Calculated properties

Compound & Symmetry & Case & Functional & Remark & Result & experiment \\
\hline
Si4GeSn3 & P2 & +1.2% uniaxial strain along [001] & DFT (PBEsol) & - & lowest optical phonon at the zone centre (negative if imaginary) 48.56 cm⁻¹ & - \\
orthorhombic ordered Ga$_{0.5}$In$_{0.5}$N & Pmn2$_{1}$, #31 & - & DFT (r2SCAN) & - & calculated band gap 0.6 eV & Ga0.5In0.5N (alloy, wurtzite, P63mc): band gap 1.75 eV (film, 295 K, optical absorption) \\
AgCuSb & F-43m & - & DFT (r2SCAN) & - & lattice constant a 6.160 Å; density 8.332 g/cm³; mean distance to the nearest neighbour 2.667 Å; mean distance from Sb to its 4 nearest neighbours 2.667 Å & - \\
tetragonal ordered Hf$_{0.5}$Zr$_{0.5}$SnAs & P4mm, #99 & - & DFT (PBEsol) & - & density of states within about 0.2 eV of the Fermi level 0.428 states/eV per atom; Drude plasma energy (mean over directions) 4.952 eV; Drude plasma energy (in the basal plane) 5.444 eV; Drude plasma energy (along c) 3.781 eV; resistivity times mean free path, ρλ (mean over directions) 14.43 10⁻¹⁶ Ω m²; resistivity times mean free path, ρλ (in the basal plane) 12.35 10⁻¹⁶ Ω m² & - \\
BiCuO4 & Cmmm & -1% biaxial strain in the (001) plane & MGGAC & - & density of states within about 0.2 eV of the Fermi level 0.395 states/eV per atom & - \\
tetragonal LaPdSi & I4$_{1}$md, #109 & - & rev-vdW-DF2 & - & density of states within about 0.2 eV of the Fermi level 0.619 states/eV per atom & - \\
cubic CuGaC$_{4}$N$_{4}$ & P$\bar{4}$3m, #215 & - & DFT (PBEsol) & without LO-TO splitting & top optical phonon 2235 cm⁻¹ & - \\
MoPtAl2 & P4/mmm & - & DFT (r2SCAN) & doubtful: differences from other cells or methods may come from unequal k-meshes, smearings or other settings; without LO-TO splitting & top optical phonon 362 cm⁻¹ & - \\
Sn7GeAs8Se8 & P2 & at 2 GPa & PET-OMat-S+D3(BJ) (machine-learned potential) & - & volume 26 Å³ per atom & - \\
monoclinic ordered TaV$_{2}$As$_{0.5}$P$_{2.5}$ & Cm, #8 & - & DFT-LDA & doubtful: it includes the strain energy of another functional's geometry & energy of formation -0.9 eV per atom & - \\
rhombohedral BaMgTe$_{2}$ & R$\bar{3}$m, #166 & - & DFT (r2SCAN) & - & hole mass (harmonic mean over directions) 0.344 m_e & - \\
AgZn2GaS4 & I-42m & - & DD-RSH-CAM & - & calculated band gap 3.3 eV & - \\
hexagonal ordered Si$_{0.5}$Ge$_{0.5}$ & P$\bar{6}$m2, #187 & - & DFT (r2SCAN) & - & volume 21 Å³ per atom & - \\
beta-Sn & I4$_{1}$/amd, #141 & +1.5% uniaxial strain along [100] & hybrid DFT (HSE06) & - & density of states within about 0.2 eV of the Fermi level 0.417 states/eV per atom; mean Fermi velocity 14.25 10⁵ m/s; energy relative to the unstrained cell 1.072 meV/atom; uniaxial stress, positive in tension 0.615 GPa & - \\
wurtzite CdS & P63mc & - & hybrid DFT (HSE06) & - & calculated band gap 2.2 eV & band gap 2.42 eV \\
monoclinic ordered HfTa$_{0.5}$Nb$_{1.5}$C$_{2}$ & C2, #5 & - & DFT (r2SCAN) & - & volume 14 Å³ per atom & - \\
trigonal Si$_{7}$C$_{5}$ & P31m, #157 & - & DFT (r2SCAN) & - & calculated band gap 1.8 eV & - \\
tetragonal Ti$_{4}$Ni$_{4}$In$_{2}$BiSb & I$\bar{4}$, #82 & -1.5% biaxial strain in the (001) plane & hybrid DFT (HSE06) & - & calculated smallest direct gap 0.557 eV; energy relative to the unstrained cell 6.374 meV/atom; mean in-plane stress, positive in tension -4.019 GPa & - \\
MoTe2 & P-6m2 & - & CAM-B3LYP & - & calculated smallest direct gap 3.689 eV & MoTe2 (P63/mmc): smallest direct gap 1.06 eV (roughly, as the A exciton's energy, at an unstated temperature, by spectroscopic ellipsometry, on exfoliated multilayer flakes) \\
tetragonal MgTe$_{2}$ & I4/mcm, #140 & - & hybrid DFT (HSE06) & - & calculated band gap 0.0 eV & - \\
rhombohedral Sc$_{5}$InYN$_{7}$ & R3m, #160 & - & hybrid DFT (HSE06) & - & calculated band gap 1.2 eV & - \\
tetragonal HfCuGa$_{2}$ & P4/mmm, #123 & - & PET-OMAD-S (machine-learned potential) & - & bulk modulus 118 GPa & - \\
Ta2NiAu & P4mm & - & WC & - & density of states within about 0.2 eV of the Fermi level 0.668 states/eV per atom; mean Fermi velocity 2.885 10⁵ m/s & - \\
monoclinic Mg$_{3}$Zn$_{3}$S$_{2}$Se$_{4}$ & Cm, #8 & +2% uniaxial strain along [010] & DFT (PBEsol) & - & energy relative to the unstrained cell 1.692 meV/atom; uniaxial stress, positive in tension 1.168 GPa & - \\